## ordered PtGe0.25Si0.75 [Pm], under uniaxial strain of -1.2% in the [100] direction
DFT-PBE results
electronic density of states near the Fermi level (within about 0.2 eV): 0.228 states/eV per atom
strain energy per atom: 1.240 meV per atom
uniaxial stress σ (positive in tension): -2.063 GPa

## Mn2CsP2 [I4/mmm], (001) in-plane biaxial strain of -1.6%
DFT (LDA) results
electronic density of states near the Fermi level (within about 0.2 eV): 0.631 states/eV per atom
spin polarization near E_F: -60.03 %
highest spin moment of any atom: 1.921 Bohr magnetons
strain energy per atom: 4.170 meV per atom
mean biaxial stress (tension positive): -2.163 GPa
experiment: unstrained Mn2CsP2 (I4/mmm): ordered moment 2.94 μB (for Mn, 3.5 K, neutron powder diffraction)

## CrLiNBr [P-6m2], at 4 gigapascals
vdW-DF-cx results
electronic density of states near the Fermi level (within about 0.2 eV): 0.447 states/eV per atom
spin polarization near E_F: 83.39 %
highest spin moment of any atom: 2.134 Bohr magnetons

## VTaCN [P3m1]
DFT-PBEsol results
electronic density of states near the Fermi level (within about 0.2 eV): 0.652 states/eV per atom
avg. Fermi velocity v_F: 2.921 10⁵ m/s
VRH shear modulus G: 196.4 GPa
modulus of elasticity (Hill average): 489.7 GPa
elastic stiffness constant C11: 572.5 GPa
elastic stiffness constant C12: 205.7 GPa

## AlFeY2O6 [P4/mmm], at 12 gigapascals
revTPSS results
electronic density of states near the Fermi level (within about 0.2 eV): 0.261 states/eV per atom
spin polarization near E_F: -86.93 %
highest spin moment of any atom: 0.973 Bohr magnetons

## NiVSi [F-43m]
PW91 results
electronic density of states near the Fermi level (within about 0.2 eV): 1.275 states/eV per atom
avg. Fermi velocity v_F: 1.369 10⁵ m/s
spin polarization near E_F: 86.90 %
highest spin moment of any atom: 0.893 Bohr magnetons

## Hg3Na [Pm-3m]
DFT-PBEsol results
electronic density of states near the Fermi level (within about 0.2 eV): 0.316 states/eV per atom
avg. Fermi velocity v_F: 9.832 10⁵ m/s

## PtCo2Fe3 [P-3m1], constrained to the Fe3Co2Ni lattice
DFT-PBEsol results
electronic density of states near the Fermi level (within about 0.2 eV): 1.056 states/eV per atom
spin polarization near E_F: -72.87 %
highest spin moment of any atom: 2.715 Bohr magnetons

## B1 HfN
WC results
electronic density of states near the Fermi level (within about 0.2 eV): 0.302 states/eV per atom
avg. Fermi velocity v_F: 10.96 10⁵ m/s

## Sn2Ga [Fm-3m]
DFT-r2SCAN results
remark: doubtful
electronic density of states near the Fermi level (within about 0.2 eV): 0.574 states/eV per atom
avg. Fermi velocity v_F: 10.72 10⁵ m/s

## Fe2MoB4 [Immm], under uniaxial strain of +0.75% in the [001] direction
DFT-PBEsol results
electronic density of states near the Fermi level (within about 0.2 eV): 0.541 states/eV per atom
spin polarization near E_F: -62.90 %
highest spin moment of any atom: 0.732 Bohr magnetons
strain energy per atom: 0.696 meV per atom
uniaxial stress σ (positive in tension): 3.628 GPa

## AlRuBi2O6 [Fm-3m]
PW91 results
electronic density of states near the Fermi level (within about 0.2 eV): 0.431 states/eV per atom
spin polarization near E_F: -23.04 %